{"formula": "TiSn3S6Te2", "sg": "P3m1", "xc": "r2SCAN-L", "remark": "doubtful: it includes the strain energy of another functional's geometry", "E_f [eV/atom]": -0.58}
{"formula": "NiAg2CuO4", "sg": "P2/m, No. 10", "case": "+1% biaxial strain in the (001) plane", "xc": "r²SCAN", "mean atomic volume [Å³ per atom]": 11.7}
{"formula": "Ca3NiTiO6", "sg": "R-3c, No. 167", "case": "on the lattice of Ca3NiMnO6", "xc": "PBEsol", "magnetization M [μB per atom]": 0.18}
{"formula": "AsSb", "sg": "C2/m, No. 12", "xc": "RPA@r2SCAN", "E_f [eV/atom]": 0.01}
{"formula": "RuIrO4", "sg": "Cmmm, No. 65", "xc": "rSCAN", "theoretical band gap [eV]": 0.00}
{"formula": "KGaGeO4", "sg": "C2, No. 5", "xc": "HSE06", "remark": "doubtful: it includes the strain energy of another functional's geometry", "E − E(I-4 order, 100% unlike pairs) [meV per atom]": 27.63}
{"formula": "CrPt2", "sg": "Cm, No. 8", "case": "on the lattice of CrIr2", "xc": "PBEsol+DMFT", "largest long-lived d-shell local moment in the paramagnetic state [Bohr magnetons]": 1.250, "maximum short-time (τ = 0) d-shell moment [Bohr magnetons]": 2.435, "quasiparticle mass enhancement 1/Z": 1.701}
{"formula": "BaPb2Te3", "sg": "P-3m1, No. 164", "xc": "AM05", "electron effective mass m* [m_e]": 0.18}
{"formula": "Ti2Fe", "sg": "I4/mmm, No. 139", "case": "+0.5% biaxial strain in the (110) plane", "xc": "EAM (force field)", "remark": "doubtful: it relaxed to a cell whose proportions differ from the given one's by over 8%", "mean atomic volume [Å³ per atom]": 15.2}
{"formula": "SrPtP6", "sg": "C2/m, No. 12", "xc": "r²SCAN", "E_f [eV/atom]": -0.54}
{"formula": "In3Ga4Sb4As3", "sg": "R3m, No. 160", "case": "+2.4% biaxial strain in the (0001) plane", "xc": "PBEsol", "theoretical band gap [eV]": 0.00}
{"formula": "Ti2Fe2Ir4CoNi3Ga4", "sg": "Fmm2, No. 42", "xc": "mBEEF", "magnetization M [μB per atom]": 0.44}
{"formula": "LuCuAl4Ge2", "sg": "R-3m, No. 166", "xc": "PBEsol", "electronic density of states near the Fermi level (within about 0.2 eV) [states/eV per atom]": 0.162, "polycrystalline shear modulus in the Voigt-Reuss-Hill approximation [GPa]": 55.76, "isotropic Young's modulus in the Voigt–Reuss–Hill (VRH) scheme [GPa]": 138.3, "single-crystal elastic constant C11 [GPa]": 166.6, "single-crystal elastic constant C12 [GPa]": 63.85, "single-crystal elastic constant C13 [GPa]": 45.10}
{"formula": "ordered Mg0.25Cd0.75Te", "sg": "R3m, No. 160", "xc": "PBEsol", "directionally averaged hole effective mass (harmonic mean) [m_e]": 0.201}
{"formula": "SrO4", "sg": "P2/m, No. 10", "xc": "r2SCAN+D3(BJ)", "power reflection coefficient at 589 nm [%]": 1.148, "refractive index n (λ = 589 nm)": 0.809, "589 nm extinction coefficient": 0.031, "refractive index n (λ = 193 nm)": 1.971, "193 nm extinction coefficient": 0.313}
{"formula": "Cs6GaBAs4", "sg": "C2, No. 5", "xc": "TASK", "theoretical band gap [eV]": 2.87}
{"formula": "CoLi7", "sg": "Fm-3m", "xc": "r²SCAN", "remark": "not the ground state; doubtful", "mean atomic volume [Å³ per atom]": 17.7}
{"formula": "W2Ru5Ir", "sg": "Amm2", "xc": "r2SCAN+rVV10", "electronic density of states near the Fermi level (within about 0.2 eV) [states/eV per atom]": 0.804}
{"formula": "SrFeCr2O8", "sg": "P-3m1, No. 164", "case": "+2% uniaxial strain along [11-20], other dimensions held", "xc": "PET-OMat-S (machine-learned potential)", "strain energy [meV per atom]": 1.935, "applied uniaxial stress (σ > 0 for tension) [GPa]": 1.998}
{"formula": "ordered BeSn0.5Ge0.5As2", "sg": "I-4, No. 82", "xc": "TASK", "theoretical band gap [eV]": 1.26}
{"formula": "Hf2Ti2IrCu", "sg": "P4/mmm", "xc": "PET-MAD-S 1.6 (machine-learned potential)", "E_f [eV/atom]": -0.44}
{"formula": "Ba2CaB6O12", "sg": "R-3, No. 148", "xc": "MACE-MPA-0 (machine-learned potential)", "mean atomic volume [Å³ per atom]": 13.2, "lab value": "volume 12.48 Å³/atom (diffraction)"}
{"formula": "Ag2CdSiSe4", "sg": "I-42m, No. 121", "xc": "PBEsol", "single-crystal elastic constant C33 [GPa]": 72.62, "single-crystal elastic constant C44 [GPa]": 20.44, "Poisson's ratio from the Hill-averaged bulk and shear moduli": 0.378, "longitudinal sound velocity vl (polycrystalline) [km/s]": 3.769, "transverse sound velocity vt of the polycrystalline aggregate [km/s]": 1.669, "Debye temperature from elastic constants [K]": 191.8}
{"formula": "TaCu5", "sg": "P-62m, No. 189", "xc": "PET-OMat-S (machine-learned potential)", "single-crystal elastic constant C44 [GPa]": 42.86, "Poisson's ratio from the Hill-averaged bulk and shear moduli": 0.333, "longitudinal sound velocity vl (polycrystalline) [km/s]": 4.653, "transverse sound velocity vt of the polycrystalline aggregate [km/s]": 2.327, "Debye temperature from elastic constants [K]": 331.4}